First-principles data

Calculations on ordered Sn0.5Ge0.5Sb2Te4 (space group Cm) (-1.5% (100) biaxial strain) with HSE06@PBE (remark: doubtful: the gap is so narrow that the bands may be crossed or inverted) yield a calculated band gap of 0.13 eV. With PW91, we obtain for Zn4PtSeTe4 (space group P4mm) a ΔHf of -0.07 eV per atom. Calculations on LiPbTiH6 (space group F-43m) (-2% (001) biaxial strain) with GGA-PBE yield an atomic volume of 11.3 A^3/atom. Calculations on rock-salt NaF (space group Fm-3m) (+2% biaxial strain in the (111) plane) with GGA-PBE yield a calculated minimum vertical band gap of 5.897 eV. Experiment gives unstrained NaF (Fm-3m) a band gap of 11.0 eV. Calculations on SnGe2N4 (space group P21/m) ((100) biaxial strain, ε∥ = -1.5%, ε⊥ = 0) with r²SCAN yield a mean nearest-neighbour distance of 1.849 Å, a minimum first-shell distance around N of 1.817 Å and a d_max from N to its first coordination shell of 2.037 Å. Calculations on ordered YIn1.5Al0.5N3 (space group Pmm2) (under an applied pressure of 4 GPa) with GGA-PBEsol yield an atomic volume of 12.3 A^3/atom. With PET-OMAD-S (machine-learned potential), we obtain for ordered ScTa0.5Nb0.5Se3 (space group R3) (under an applied pressure of 1 GPa) an atomic volume of 21.2 A^3/atom. Calculations on PdCoNi2 (space group F-43m) with BLYP yield a density of states N(E) averaged over approximately EF ± 0.2 eV of 1.375 states/eV per atom, an average electron speed at the Fermi level of 2.175 10⁵ m/s, a spin polarisation near the Fermi level of -78.20 % and a maximum spin magnetic moment on a single atom of 1.962 μB. Calculations on MoCo2Al (space group P4/mmm) with PW91 (remark: doubtful) yield a maximum spin magnetic moment on a single atom of 0.177 μB. With r2SCAN+D3(BJ), we obtain for ordered GaSe0.75S0.25 (space group Cm) an atomic volume of 23.7 A^3/atom. With revTPSS, we obtain for NaLaAlTaO6 (space group F-43m) a calculated band gap of 3.42 eV. Calculations on TiNbAl6 (space group P4/mmm) with revTPSS yield an atomic volume of 15.6 A^3/atom. Calculations on Al5GaN6 (space group P4/mmm) with GW (G0W0 from PBEsol) yield a calculated minimum vertical band gap of 4.887 eV. Calculations on PbGeP2 (space group P3m1) (-3.6% (0001) biaxial strain) with GGA-PBE yield a calculated band gap of 0.00 eV. Calculations on ordered InP0.6As0.4 (space group I-4m2) with MACE-MPA-0 (machine-learned potential) yield an elastic stiffness constant C44 of 35.02 GPa, a ν (Hill average) of 0.321, an empirical-model Hv of 3.842 GPa, a polycrystalline longitudinal sound velocity of 4.450 km/s, a transverse wave speed cT in a polycrystalline solid of 2.283 km/s and a θD^el of 251.4 K. With r2SCAN+rVV10, we obtain for MoReS4 (space group P-3m1) (under an applied pressure of 4 GPa) a density of states N(E) averaged over approximately EF ± 0.4 eV of 0.408 states/eV per atom. With GGA-PBE, we obtain for ordered Zr0.5Ti0.5O2 (space group Pc) (uniaxial strain ε = +0.75% along [100]) (remark: doubtful) a hole conductivity effective mass (directional harmonic mean) of 2.776 m_0. With SevenNet-l3i5 (machine-learned potential), we obtain for Pb3HfNb2O9 (space group P4/mmm) (remark: without LO-TO splitting) a maximum zone-center phonon frequency (no LO-TO splitting) of 585 1/cm. With PBEsol+D3, we obtain for NaCl-type AgCl an atomic volume of 19.6 A^3/atom. Experimentally, it has a volume of 21.33 Å³/atom (diffraction). Calculations on Cs2AgCuO2 (space group C2/m) with MACE-MPA-0 (machine-learned potential) yield a Hill-averaged shear modulus GH of 5.45 GPa, a Hill Young's modulus EH of 14.85 GPa, a ν (Hill average) of 0.362, a polycrystalline longitudinal sound velocity of 2.370 km/s, a transverse wave speed cT in a polycrystalline solid of 1.102 km/s and a θD^el of 120.3 K. With r²SCAN, we obtain for CdHfO3 (space group Cm) (remark: doubtful: it includes the strain energy of another functional's geometry) a ΔHf of -2.66 eV per atom. Calculations on Cu3NbS4 (space group P-43m) (in the Cu3VS4 lattice) with GGA-PBEsol yield an εs of 7.6. With WC, we obtain for SrCaF4 (space group P4/mmm) an atomic volume of 14.6 A^3/atom. With GGA-PBEsol, we obtain for Cs5Sr2As3 (space group I4/mmm) (remark: doubtful: it includes the strain energy of another functional's geometry) a ΔHf of -0.71 eV per atom. With SCAN, we obtain for PbGeO3 (space group Pm-3m) (uniaxial strain ε = +1% along [001]) (remark: doubtful: the gap is so narrow that the bands may be crossed or inverted) a calculated minimum vertical band gap of 1.752 eV. With GGA-PBEsol, we obtain for Al3As2Sb (space group P3m1) (uniaxial strain ε = +0.75% along [0001]) a mean transverse strain ε_trans of -0.163 %. Calculations on ordered In0.5Ga0.5 (space group R-3m) with WC (remark: doubtful) yield a density of states N(E) averaged over approximately EF ± 0.2 eV of 0.363 states/eV per atom and an average electron speed at the Fermi level of 13.95 10⁵ m/s. Calculations on Tm6Co2Sn (space group Immm) with GGA-PBE yield a cell length a of 9.272 Å, a unit cell dimension b of 9.501 Å and a c of 9.808 Å. Calculations on YSc2Al3N6 (space group P3m1) with PET-OMAD-S (machine-learned potential) yield a Hill-averaged shear modulus GH of 143.9 GPa, a Hill Young's modulus EH of 351.9 GPa, an elastic stiffness constant C11 of 427.0 GPa, an elastic stiffness constant C12 of 130.5 GPa, an elastic stiffness constant C13 of 75.40 GPa and an elastic stiffness constant C33 of 486.1 GPa. With MS2, we obtain for RePdAs (space group P-62m) a density of states N(E) averaged over approximately EF ± 0.2 eV of 0.777 states/eV per atom. Calculations on ZrGeO4 (space group P-4m2) with GGA-PBEsol (remark: doubtful) yield an average high-frequency dielectric constant of 6.072 and a direction-averaged n(0) of 2.464. Calculations on ordered Sc0.25In0.75N (space group Cm) (+2.4% (001) biaxial strain) with r²SCAN yield an electron effective mass m* of 0.14 m_0.